Computed values

| compound | symmetry | system | theory | result | measured |
|---|---|---|---|---|---|
| AlRh | R-3m | - | PET-OMat-S (machine-learned potential) | Voigt–Reuss–Hill shear modulus 73.94 GPa; Young's modulus (Voigt–Reuss–Hill average) 193.2 GPa; total-energy difference E − E_P3m1 -336.4 meV/atom; Poisson's ratio ν_H in the Hill approximation 0.307; longitudinal sound velocity v_l (polycrystalline) 5.917 km/s; S-wave velocity of the polycrystalline material 3.124 km/s | - |
| Fe4Ni5Pt | P2/m | - | EAM (force field) | Voigt–Reuss–Hill shear modulus 56.29 GPa; Young's modulus (Voigt–Reuss–Hill average) 151.0 GPa; Poisson's ratio ν_H in the Hill approximation 0.341; longitudinal sound velocity v_l (polycrystalline) 4.731 km/s; S-wave velocity of the polycrystalline material 2.322 km/s; θ_D^el 345.7 K | - |
| B3CTi4 | Pm | - | PET-OMAD-S (machine-learned potential) | Voigt–Reuss–Hill shear modulus 181.7 GPa; Young's modulus (Voigt–Reuss–Hill average) 420.9 GPa | - |
| NiPt3Si8Ti4 | Pm | - | PET-OMat-S (machine-learned potential) | Voigt–Reuss–Hill shear modulus 46.21 GPa; Young's modulus (Voigt–Reuss–Hill average) 124.3 GPa | - |
| Ge2PdZr | Pmc21 | - | PET-OMat-S (machine-learned potential) | Voigt–Reuss–Hill shear modulus 38.49 GPa; Young's modulus (Voigt–Reuss–Hill average) 103.7 GPa; Poisson's ratio ν_H in the Hill approximation 0.346; longitudinal sound velocity v_l (polycrystalline) 4.563 km/s; S-wave velocity of the polycrystalline material 2.211 km/s; θ_D^el 281.9 K | - |
| Cd2SnGeO6 | R3 | - | MACE-MPA-0 (machine-learned potential) | Voigt–Reuss–Hill shear modulus 74.52 GPa; Young's modulus (Voigt–Reuss–Hill average) 192.3 GPa; single-crystal elastic constant C11 298.2 GPa; single-crystal elastic constant C12 133.2 GPa; single-crystal elastic constant C13 91.97 GPa; single-crystal elastic constant C33 192.2 GPa | - |
| Ag2AlGaTe4 | I-4 | - | GGA-PBE | Voigt–Reuss–Hill shear modulus 16.71 GPa; Young's modulus (Voigt–Reuss–Hill average) 44.20 GPa; single-crystal elastic constant C11 56.80 GPa; single-crystal elastic constant C12 33.99 GPa; single-crystal elastic constant C13 34.67 GPa | - |
| omega-phase Ti | - | - | SevenNet-l3i5 (machine-learned potential) | Voigt–Reuss–Hill shear modulus 17.92 GPa; Young's modulus (Voigt–Reuss–Hill average) 50.52 GPa; structural energy difference ΔE relative to the hcp phase 27.78 meV/atom; Poisson's ratio ν_H in the Hill approximation 0.409; longitudinal sound velocity v_l (polycrystalline) 5.003 km/s; S-wave velocity of the polycrystalline material 1.959 km/s | shear modulus = 60 GPa (polycrystal, resonant ultrasound), Young's modulus = 152 GPa (polycrystal, resonant ultrasound); Ti (P63/mmc): Poisson's ratio = 0.31 (polycrystal, 298 K), longitudinal speed of sound = 6260 m/s (293 K), transverse speed of sound = 3.12 km/s (at room temperature) |
| AlN | P63/mmc | - | PET-OMat-S+D3(BJ) (machine-learned potential) | Voigt–Reuss–Hill shear modulus 190.0 GPa; Young's modulus (Voigt–Reuss–Hill average) 455.4 GPa; relative energy (rocksalt phase = 0) 163.5 meV/atom; Poisson's ratio ν_H in the Hill approximation 0.198; longitudinal sound velocity v_l (polycrystalline) 11.15 km/s; S-wave velocity of the polycrystalline material 6.842 km/s | AlN (P63mc): shear modulus = 131 GPa (ceramic, average over several tests, plate impact tests), Young's modulus = 320 GPa (ceramic), Poisson's ratio = 0.26, longitudinal speed of sound = 10400 m/s (single crystal, thickness extensional mode); AlN (wurtzite, P63mc): transverse speed of sound = 6333 m/s |
| CdHgSe2 | P-4m2 | - | r²SCAN | Voigt–Reuss–Hill shear modulus 14.35 GPa; Young's modulus (Voigt–Reuss–Hill average) 39.34 GPa; total-energy difference E − E_Pmn21 0.79 meV/atom; Poisson's ratio ν_H in the Hill approximation 0.371; longitudinal sound velocity v_l (polycrystalline) 3.238 km/s; S-wave velocity of the polycrystalline material 1.467 km/s | - |
| CNb | Fm-3m | at the lattice parameters of VC | SevenNet-0 (machine-learned potential) | Voigt–Reuss–Hill shear modulus 206.3 GPa; Young's modulus (Voigt–Reuss–Hill average) 556.6 GPa; single-crystal elastic constant C11 1446 GPa; single-crystal elastic constant C12 199.3 GPa; single-crystal elastic constant C44 76.29 GPa; Poisson's ratio ν_H in the Hill approximation 0.349 | unstrained CNb (B1, Fm-3m): shear modulus = 188 GPa (300 K); unstrained CNb (cubic, Fm-3m): Young's modulus = 500 GPa (300 to 700 K), Poisson's ratio = 0.22 (293 K) |
| SSeSn2 | R-3m | - | GGA-PBEsol | Voigt–Reuss–Hill shear modulus 31.02 GPa; Young's modulus (Voigt–Reuss–Hill average) 78.94 GPa; single-crystal elastic constant C11 97.80 GPa; single-crystal elastic constant C12 29.77 GPa; single-crystal elastic constant C13 46.24 GPa; single-crystal elastic constant C33 80.06 GPa | - |